Ge1 Mg3 O4 (Cm, no. 8); rev-vdW-DF2; density: 4.005 g/cm³; mean distance to the nearest neighbour: 2.019 Å; lattice constant a: 4.284 Å; lattice constant b: 4.220 Å; lattice constant c: 9.798 Å; β of the conventional cell: 101.2 °
calcite-type zinc(II) carbonate, +1% biaxial strain in the (0001) plane; HSE06@PBE; computed band gap: 5.84 eV
Ga4 S5 Se1, isolated sheet, on the lattice of Sc4SeS5; r2SCAN+D3(BJ) (remark: doubtful); ionization energy: 6.28 eV
Ta2Cu (P4/mmm); PBE; density: 13.01 g/cm³; mean distance to the nearest neighbour: 2.604 Å; lattice constant a: 4.209 Å; lattice constant c: 3.067 Å; mean distance from the Ta site to its 4 nearest neighbours: 2.604 Å
Ti2CCd MAX phase; r2SCAN; density: 6.106 g/cm³; mean distance to the nearest neighbour: 2.350 Å; lattice constant a: 3.091 Å; lattice constant c: 14.47 Å; mean distance from the Cd site to its 12 nearest neighbours: 3.076 Å; vs experiment: a = 3.1, c = 14.41 Å (MAX phase)
C3 Ti4 (R-3m, no. 166); PBEsol; formation energy: -0.55 eV/atom
C5 Ge1 Si4 (P3m1, no. 156); PBEsol; mean electron effective mass: 0.34 m_e
MoWS2Se2 (P-6m2); vdW-DF; computed smallest direct gap: 0.776 eV; vs experiment: MoWS2Se2 (alloy, P63/mmc): optical gap 1.74 eV (nanostructure, UV-Vis absorbance)
monoclinic HfO2 (P21/c), -0.5% biaxial strain in the (010) plane; PBEsol; mean electron effective mass: 1.21 m_e
Cd3HgSe2Te2 (P3m1); Stillinger-Weber (force field) (remark: without LO-TO splitting); highest zone-center phonon frequency: 245 cm-1
Pt3NiAl4 (R3); PBEsol; lattice constant a: 6.806 Å; lattice constant c: 8.313 Å; density: 11.23 g/cm³; mean distance to the nearest neighbour: 2.508 Å
In3 Li1 (Pm-3m, no. 221); PET-OMAD-S (machine-learned potential); shear modulus (Hill average): 14.17 GPa; Young's modulus (Hill average): 37.99 GPa; elastic constant C11: 58.98 GPa; elastic constant C12: 29.96 GPa; elastic constant C44: 13.95 GPa; Poisson's ratio (Hill average): 0.340
Al2 As1 P1 (P3m1, no. 156), -4.5% biaxial strain in the (11-20) plane; SevenNet-0 (machine-learned potential); energy relative to the unstrained cell: 36.02 meV/atom; mean in-plane stress, positive in tension: -5.646 GPa
Fe2 Mn1 Ni9 (P-3m1, no. 164), -0.75% biaxial strain in the (0001) plane; PBEsol; density of states within about 0.4 eV of the Fermi level: 0.845 states/eV per atom; spin polarisation near the Fermi level: -32.87 %; largest spin moment on one atom: 3.143 μB; energy relative to the unstrained cell: 1.746 meV/atom; mean in-plane stress, positive in tension: -3.647 GPa
InB7N8 (Cmm2); PET-MAD-S 1.6+D3(BJ) (machine-learned potential) (remark: without LO-TO splitting); highest zone-center phonon frequency: 1584 cm-1
As2 B1 In7 P6 (Pm, no. 6); MACE-MPA-0+D3(BJ) (machine-learned potential); lowest optical phonon at the zone centre (negative if imaginary): 37.43 cm⁻¹